Computed values

Crystal	Symmetry	Case	Functional	Remark	ω<sub>max</sub>(Γ) [cm-1]	lab value
monoclinic Mn<sub>5</sub>Al<sub>2</sub> intermetallic	C2/m, monoclinic	at p = 6 GPa	CHGNet 0.3.0 (machine-learned potential)	without LO-TO splitting	387	-
cubic V<sub>6</sub>RuCo intermetallic	Pm-3, cubic	-	PET-OMat-S (machine-learned potential)	without LO-TO splitting	348	-
tetragonal BaCu<sub>2</sub>Sb<sub>2</sub> (barium copper antimonide)	P4/nmm, tetragonal	-	HSE06	without LO-TO splitting	167	-
tetragonal YGaO<sub>2</sub>Se	P4mm, tetragonal	-	HSE06	without LO-TO splitting	548	-
tetragonal MgAuZn<sub>2</sub>Se<sub>4</sub> (magnesium gold zinc selenide)	I-42m, tetragonal	-	PBEsol	without LO-TO splitting	286	-
tetragonal MgCoGa intermetallic	I4mm, tetragonal	cell parameters taken from MgRuGa	PBEsol	without LO-TO splitting	302	-
rhombohedral PtCu<sub>3</sub> intermetallic	R-3m, rhombohedral	-	PET-OMat-S (machine-learned potential)	without LO-TO splitting	247	-
rhombohedral CaZn<sub>2</sub>SeO<sub>6</sub>	R3, rhombohedral	-	r²SCAN+D3(BJ)	without LO-TO splitting	728	-
tetragonal MoO<sub>2</sub>	-	-	PET-OMat-S (machine-learned potential)	without LO-TO splitting	660	MoO2 (monoclinic, P21/c): highest zone-centre phonon 740 cm⁻¹ (film, Raman spectroscopy)
WSiGe	P3212	on the lattice of TaSiGe	HSE06	without LO-TO splitting	357	-
hexagonal VPtNi intermetallic	P-6m2, hexagonal	-	HSE06	without LO-TO splitting	275	-
trigonal NbZr<sub>5</sub>C<sub>6</sub> (niobium zirconium carbide)	P-3m1, trigonal	cell parameters taken from NbTi<sub>5</sub>C<sub>6</sub>	PBEsol	without LO-TO splitting	835	-